Computed values

At the HSE06+D3 level, MgSbSe$_{2}$Cl in P2$_{1}$/m shows a formation energy per atom of -1.03 eV atom⁻¹.
According to r2SCAN, ZnSb$_{2}$ in Pna2$_{1}$ has a formation energy per atom of -0.09 eV atom⁻¹.
At the HSE06 level, CdHg$_{5}$S$_{6}$ in Cm shows a formation energy per atom of -0.33 eV atom⁻¹.
At the r2SCAN level, PON in P4$_{1}$ shows a formation energy per atom of -1.27 eV atom⁻¹. As measured, PON (alloy, I-42d) has a formation enthalpy of -1.284 eV/atom (298 K, high-temperature solution calorimetry in sodium molybdate melt).
At the r2SCAN level, YScSi2O4N2 in C2/c shows a formation energy per atom of -2.87 eV atom⁻¹.
According to r2SCAN, hexagonal WSi2 in P6222 has a formation energy per atom of -0.24 eV atom⁻¹. Experimentally, WSi2 (I4/mmm) has a formation enthalpy of -91.8 kJ/mol.
According to HSE06, pyrite-type CdSe$_{2}$ has a formation energy per atom of -0.44 eV atom⁻¹.
According to HSE06+D3, Sn2GeS6 in P-31m has a formation energy per atom of -0.43 eV atom⁻¹.
According to r2SCAN, MgScAlO4 in Imma has a formation energy per atom of -3.35 eV atom⁻¹.
According to r2SCAN, Ti2Mo2In in I4/mmm has a formation energy per atom of -0.19 eV atom⁻¹.
According to rev-vdW-DF2, TaCOF$_{7}$ in Cm has a formation energy per atom of -2.61 eV atom⁻¹.
At the r2SCAN level, GaNi$_{8}$Co$_{7}$ in P4/mmm shows a formation energy per atom of -0.04 eV atom⁻¹.
At the r2SCAN level, Nb$_{2}$Ti$_{3}$Sr$_{4}$O$_{15}$ in R$\bar{3}$m shows a formation energy per atom of -3.31 eV atom⁻¹.
According to r2SCAN, 2H-NbSe$_{2}$ has a formation energy per atom of -1.01 eV atom⁻¹.
According to HSE06, TiZr$_{3}$Ba$_{4}$O$_{12}$ in I4mm has a formation energy per atom of -3.36 eV atom⁻¹.
At the r²SCAN+rVV10 level, Ga$_{2}$Si$_{3}$Se$_{2}$ in P$\bar{3}$m1 shows a formation energy per atom of -0.38 eV atom⁻¹.
According to r2SCAN, Ta$_{2}$NaCN$_{2}$ in P$\bar{3}$m1 has a formation energy per atom of -0.94 eV atom⁻¹.
According to r2SCAN, TcNb$_{5}$Hf$_{2}$ in P4/mmm has a formation energy per atom of -0.12 eV atom⁻¹.
According to rev-vdW-DF2, Cs4Ba3Bi(CO3)4SeF3 in Pmm2 has a formation energy per atom of -2.21 eV atom⁻¹.
According to r²SCANh, ordered Mg$_{0.125}$Zn$_{0.875}$Se in F$\bar{4}$3m has a formation energy per atom of -0.97 eV atom⁻¹.
According to r2SCAN, AlB2-type ZrB$_{2}$ has a formation energy per atom of -1.07 eV atom⁻¹. Measurements on it find a formation enthalpy of -323.6 kJ/mol (AlB2 type).
According to r²SCAN+rVV10, In$_{7}$Se$_{2}$S$_{7}$ in P$\bar{3}$m1 has a formation energy per atom of -0.70 eV atom⁻¹.
According to r2SCAN, CoSc in Pm$\bar{3}$m has a formation energy per atom of -0.30 eV atom⁻¹.
According to r²SCAN+U, Mo$_{3}$HfCs$_{2}$O$_{12}$ in R32 has a formation energy per atom of -2.40 eV atom⁻¹.
At the r2SCAN level, wulfenite (MoPbO$_{4}$) shows a formation energy per atom of -1.97 eV atom⁻¹. In experiments on MoPbO4 (I41/a), the formation enthalpy is -1051.9 kJ/mol (wulfenite, 298.15 K).
At the HSE06+D3 level, GaAlSb2 in R3m shows a formation energy per atom of -0.18 eV atom⁻¹.
At the r2SCAN level, AcCsSiO$_{4}$ in P2$_{1}$2$_{1}$2$_{1}$ shows a formation energy per atom of -3.11 eV atom⁻¹.
At the PBEsol level, Al$_{15}$HoCa$_{4}$ in R$\bar{3}$m shows a formation energy per atom of -0.23 eV atom⁻¹.
According to r2SCAN, Sc$_{2}$CaO$_{4}$ in Imma has a formation energy per atom of -3.55 eV atom⁻¹.
At the r²SCAN+rVV10 level, PtHgSe in F$\bar{4}$3m shows a formation energy per atom of 0.11 eV atom⁻¹.
According to r2SCAN, TmTa5B12 in No. 47 has a formation energy per atom of -0.72 eV atom⁻¹.
At the r²SCAN+rVV10 level, BaIn2P2 in R-3m shows a formation energy per atom of -0.76 eV atom⁻¹.